Computed values

compound  symmetry  system  method  remark  static dielectric constant ε0  expt.
yttrium oxyselenide (Y2O2Se)  P-3m1, #164  +2% axial strain along [0001] at fixed cross-section  PBE  -  16.0  -
lanthanum lutetium oxide (LaLuO3)  P3m1, #156  -  PBEsol  -  21.2  LaLuO3 (perovskite, Pnma): static permittivity = 22 (single crystal)
GaLuO3  R3c, #161  -  PBEsol  -  15.8  -
Ti4PdPt3Si4  P-43m  -  PBEsol  doubtful  23.5  -
Sr2InPO6  Fm-3m  -  PBEsol  -  18.4  -
Ba2HfTiO6  Fm-3m  -  PBE  -  118.7  BaHf0.5Ti0.5O3 (alloy, Pm-3m): static permittivity = 90 (film, approximate, after 700 °C anneal, on TiN)
B3 beryllium sulfide  -  uniaxial strain ε = -2% along [001]  PBE  -  7.3  -
lanthanum yttrium sulfide (LaYS3)  P3m1, #156  -  PBE  -  22.2  -
rutile GeO2  P42/mnm  -  PBEsol  -  13.9  static permittivity = 14.5 (single crystal, in the basal plane, infrared reflectance)
gallium nitride (GaN)  -  uniaxial strain ε = +1% along [0001]  PBEsol  -  10.5  unstrained GaN (wurtzite, P63mc): static permittivity = 9
magnesium sulfide (MgS)  P63mc, #186  under an applied pressure of 4.5 GPa  PBEsol  -  6.3  MgS (rock salt, Fm-3m) at ambient pressure: static permittivity = 11
2H-tin disulfide  P-3m1, #164  under biaxial strain of -2.4% in the (0001) plane, other dimensions fixed  PBE+D3(BJ)  -  14.8  unstrained SnS2 (P-3m1): static permittivity = 6.2 (along c)